formula  space group  system  experiment  theory  remark  work function [eV]
B2 cobalt aluminide(110)  Pm-3m, no. 221  thickness t = 8.0 Å  -  LDA  -  5.10
rock-salt CdS  Fm-3m  (001) surface, 13.6 Å film  CdS (P63mc): work function = 5.01 eV  vdW-DF2  -  5.33
NiAs-type platinum monobismuthide(11-20)  -  thickness t = 8.7 Å  -  GGA-PBE  -  4.22
Co3Cu(100)  I4/mmm, no. 139  thickness t = 7.0 Å  -  revPBE  -  3.94
WMoTe4  Pm, no. 6  sheet, 2-layer-thick film  -  PBE+D3(BJ)  -  4.40
NbZn3  -  (111) film, thickness ≈ 9 Å, Ir substituted for the outermost Zn  -  LDA  -  5.16
NiFe  R-3m  (11-20) surface, 4.9 Å film  -  GGA-PBE  -  3.81
Co2ZrSi2  I4/mmm  (100) surface, 5.6 Å film  -  optB86b-vdW  -  4.64
CoSBr  Pmmn  sheet, 1 layer  -  rev-vdW-DF2  -  5.88
dhcp aluminum(0001)  -  thickness t = 7.1 Å  Al (phase not stated): work function = 4.2 eV (average over surfaces)  LDA  -  4.12
orthorhombic platinum silicide(100)  Pnma, no. 62  thickness t = 11.2 Å  PtSi (Pnma): work function = 5.4 eV (300 K)  GGA-PBEsol  -  5.06
CrB-type nickel monoboride(001)  -  thickness t = 5.9 Å  -  GGA-PBEsol  -  5.27
Ni3Ga4  C2/m  (001) surface, 9.3 Å film  -  WC  -  4.46
PdNiGe2(010)  P2_1/m, no. 11  thickness t = 3.5 Å  -  rev-vdW-DF2  -  5.01
B20 NiSi  P213  (001) surface, 6.7 Å film  NiSi (Pnma): work function = 4.7 eV  GGA-PBEsol  -  4.67
SrRu2As2  I4/mmm  (100) surface, 6.2 Å film  -  GGA-PBE  -  3.94
Mo4SeS3Te4  -  neutral Mo vacancy (next to 2 S, 1 Se and 3 Te) in a sheet, 36-atom cell  -  GGA-PBEsol  doubtful  5.43
rock-salt TaC  Fm-3m  (001) surface, 11.2 Å film  work function = 4.3 eV ((001) face, experiment quoted from Aizawa)  GGA-PBE  -  3.62
SnSi2CGe2(100)  Imm2, no. 44  thickness t = 5.6 Å  -  r²SCAN+rVV10  -  4.97
Hf3ZrCN(010)  Amm2, no. 38  thickness t = 3.8 Å  -  GGA-PBEsol  -  3.74
TaW(010)  Cmme, no. 67  thickness t = 9.2 Å  -  GGA-PBEsol  -  4.92
BaIn4  -  (100) film, ca. 7 Å thick  -  GGA-PBE  -  3.78
AuCuSn2  P-3m1  (10-10) surface, 3.7 Å film  -  rev-vdW-DF2  -  4.49
Mg5Cd  C2/m  (010) surface, 9.5 Å film  -  GGA-PBE  -  3.50